First-principles data

vdW-DF3-opt1 predicts that ZnMg₃NaPAs₂ (Pmm2) has a theoretical energy gap of 0.73 eV.
evGW@r2SCAN predicts that BiTeS2 (C2) has a theoretical energy gap of 1.21 eV.
LDA (VWN) predicts that GeGaAsSe (P3m1) has a theoretical energy gap of 0.38 eV.
HSE06 predicts that Ba₃GeS₄O (R3m) has a theoretical energy gap of 3.65 eV. Measurements on Ba3GeS4O (orthorhombic antiperovskite-type, Pca21) find a band gap of 3.63 eV (powder, diffuse reflectance spectroscopy).